{"compound": "Cu₂ZnCdMg₂O₆", "space_group": "Cm, no. 8", "method": "PBE", "mass density [g/cc]": 4.870, "average nearest-neighbor distance [Å]": 2.001, "cell length a [Å]": 11.87, "lattice parameter b [Å]": 3.394, "cell parameter along the c axis [Å]": 7.961, "β (conventional cell) [°]": 107.2}
{"compound": "NaLiCr2F8", "space_group": "Immm", "method": "PBEsol", "mass density [g/cc]": 3.344, "average nearest-neighbor distance [Å]": 1.929, "cell length a [Å]": 6.055, "lattice parameter b [Å]": 6.562, "mean Li–neighbor distance (6 nearest neighbors) [Å]": 2.114, "mean Na–neighbor distance (6 nearest neighbors) [Å]": 2.215}
{"compound": "Pt6SiGe3", "space_group": "C2/m", "method": "PBE", "mass density [g/cc]": 14.48, "average nearest-neighbor distance [Å]": 2.578, "cell length a [Å]": 12.39, "lattice parameter b [Å]": 3.399, "cell parameter along the c axis [Å]": 7.719, "β (conventional cell) [°]": 90.28}
{"compound": "cadmium indium gallium selenide (CdInGaSe₄)", "space_group": "I-4, no. 82", "method": "PBEsol", "mass density [g/cc]": 5.499, "average nearest-neighbor distance [Å]": 2.483, "cell length a [Å]": 5.720, "cell parameter along the c axis [Å]": 11.31, "mean In–neighbor distance (4 nearest neighbors) [Å]": 2.610, "mean Ga–neighbor distance (4 nearest neighbors) [Å]": 2.425}
{"compound": "LiNaO₈Cl₂", "space_group": "Amm2, no. 38", "method": "PBE", "mass density [g/cc]": 2.309, "average nearest-neighbor distance [Å]": 1.595, "lattice parameter b [Å]": 6.817, "mean Li–neighbor distance (8 nearest neighbors) [Å]": 2.498}
{"compound": "ScSiGeNbO₈", "space_group": "I-4m2, no. 119", "method": "PBEsol", "mass density [g/cc]": 4.699, "average nearest-neighbor distance [Å]": 1.751, "cell length a [Å]": 6.545, "cell parameter along the c axis [Å]": 6.049, "mean Si–neighbor distance (4 nearest neighbors) [Å]": 1.638, "mean Ge–neighbor distance (4 nearest neighbors) [Å]": 1.738}
{"compound": "4H-Si", "space_group": "P6₃/mmc, no. 194", "method": "PBE", "mass density [g/cc]": 2.284, "average nearest-neighbor distance [Å]": 2.364, "cell length a [Å]": 3.858, "cell parameter along the c axis [Å]": 12.67, "mean Si–neighbor distance (4 nearest neighbors) [Å]": 2.367, "lab value": "a = 3.837, c = 12.586 Å (4-layer polytype, synchrotron X-ray diffraction); Si (diamond type, Fd-3m): density = 2.33 g/cm³"}
{"compound": "ordered Zn₀.₂₅Cd₀.₇₅Te", "space_group": "P-43m, no. 215", "method": "PBEsol", "mass density [g/cc]": 5.821, "average nearest-neighbor distance [Å]": 2.708, "cell length a [Å]": 6.386, "mean Zn–neighbor distance (4 nearest neighbors) [Å]": 2.650, "mean Cd–neighbor distance (4 nearest neighbors) [Å]": 2.806}
{"compound": "Hg2Zr2P3Cl3", "space_group": "C2/m", "method": "PBE+D3(BJ)", "mass density [g/cc]": 5.756, "average nearest-neighbor distance [Å]": 2.572, "cell length a [Å]": 17.75, "lattice parameter b [Å]": 3.788, "cell parameter along the c axis [Å]": 6.765, "β (conventional cell) [°]": 96.71}
{"compound": "Hf₃SiO₈", "space_group": "Immm, no. 71", "method": "PBEsol", "mass density [g/cc]": 8.567, "average nearest-neighbor distance [Å]": 1.909, "cell length a [Å]": 6.169, "lattice parameter b [Å]": 6.558, "cell parameter along the c axis [Å]": 6.626, "mean Si–neighbor distance (6 nearest neighbors) [Å]": 1.843}
{"compound": "Mg4SnGeSi2N8", "space_group": "P1", "method": "PBEsol", "mass density [g/cc]": 4.049, "average nearest-neighbor distance [Å]": 1.856, "cell length a [Å]": 5.161, "lattice parameter b [Å]": 5.494, "cell parameter along the c axis [Å]": 6.607, "mean Ge–neighbor distance (4 nearest neighbors) [Å]": 1.879}
{"compound": "Pt₂Se₂TeS", "space_group": "Pm, no. 6", "method": "PBE+D3(BJ)", "mass density [g/cc]": 9.589, "average nearest-neighbor distance [Å]": 2.491, "mean Te–neighbor distance (3 nearest neighbors) [Å]": 2.657, "mean S–neighbor distance (3 nearest neighbors) [Å]": 2.421}